Calculated properties

[LDA] hexagonal trirubidium antimonide: cell volume per atom = 44.3 Å^3/atom
[PBEsol] alpha-elemental magnesium: cell volume per atom = 22.5 Å^3/atom [experiment: volume = 23.24 Å³/atom (diffraction)]
[PBE] CsCl-type LiAg: cell volume per atom = 15.9 Å^3/atom [experiment: volume = 15.90 Å³/atom (diffraction)]
[optB86b-vdW] Ir (iridium): cell volume per atom = 14.4 Å^3/atom [experiment: volume = 14.15 Å³/atom (diffraction)]
[PBEsol] NaCl-type strontium monosulfide, ε_biax = +2.4% in the (001) plane: cell volume per atom = 27.7 Å^3/atom [experiment: unstrained SrS (Fm-3m): volume = 27.27 Å³/atom (diffraction)]
[PBE+D3(BJ)] hexagonal AgGa (P-6m2): cell volume per atom = 16.8 Å^3/atom [experiment: AgGa (Pm-3m): volume = 15.94 Å³/atom (diffraction)]
[MACE-MPA-0 (machine-learned potential)] trigonal Ag2In3 (P-3m1): cell volume per atom = 23.8 Å^3/atom
[PBEsol] B1 zirconium(IV) carbide, pressurized to 16 GPa: cell volume per atom = 12.0 Å^3/atom [experiment: ZrC (Fm-3m) at ambient pressure: volume = 12.98 Å³/atom (298 K, diffraction)]
[PBE+D4] rock-salt NaBr (Fm-3m), at 4 GPa: cell volume per atom = 23.1 Å^3/atom [experiment: NaBr (Fm-3m) at ambient pressure: volume = 26.64 Å³/atom (diffraction)]
[PBE] tetragonal ordered Sr0.5Ca0.5F2 (P4/mmm): cell volume per atom = 15.5 Å^3/atom
[r²SCAN] bcc elemental sodium: cell volume per atom = 37.7 Å^3/atom [experiment: volume = 37.71 Å³/atom (5 K, diffraction)]
[PET-OMAD-S (machine-learned potential)] tetragonal NbRuNiSi2 (I-4m2): cell volume per atom = 13.7 Å^3/atom
[PBEsol] rutile ruthenium oxide: cell volume per atom = 10.3 Å^3/atom [experiment: volume = 10.46 Å³/atom (diffraction)]
[PBEsol] α-beryllium monoxide, pressurized to 5 GPa: cell volume per atom = 6.7 Å^3/atom [experiment: BeO (P63mc) at ambient pressure: volume = 6.90 Å³/atom (diffraction)]
[PET-OMAD-S (machine-learned potential)] KF (Fm-3m), at 15 GPa: cell volume per atom = 14.6 Å^3/atom [experiment: KF (Fm-3m) at ambient pressure: volume = 19.11 Å³/atom (diffraction)]
[optB88-vdW] calcite-type cadmium(II) carbonate: cell volume per atom = 11.8 Å^3/atom [experiment: volume = 11.39 Å³/atom (diffraction)]